Simulation summary

Q: What does SOGGA11-X give for MgNbRuAl in F-43m?
A: The computed max. energy gap near E<sub>F</sub> is 2.235 eV and the computed energy of the lowest unoccupied state relative to the highest occupied state is 2.235 eV.

When ZrSSe (alloy, P-3m1) is measured, the band gap is 1.32 eV (optical absorption).
Q: What does GFN1-xTB (tight binding) give for ZrSSe in Pnma (remark: doubtful: it relaxed to a cell whose proportions differ from the given one's by over 8%)?
A: The computed max. energy gap near E<sub>F</sub> is 0.549 eV and the computed energy of the lowest unoccupied state relative to the highest occupied state is 0.549 eV.

Q: What does GW (G0W0 from r2SCAN) give for GaAl<sub>3</sub>P<sub>4</sub> in Amm2?
A: The computed max. energy gap near E<sub>F</sub> is 2.353 eV and the computed energy of the lowest unoccupied state relative to the highest occupied state is 2.353 eV.

Q: What does HSE06 hybrid DFT give for a neutral rubidium vacancy defect (Vac<sub>Rb</sub>) in CsRbSn<sub>2</sub>O<sub>3</sub> in R-3m (28 atoms per supercell)?
A: The computed max. energy gap near E<sub>F</sub> is 1.915 eV and the computed energy of the lowest unoccupied state relative to the highest occupied state is 0.000 eV.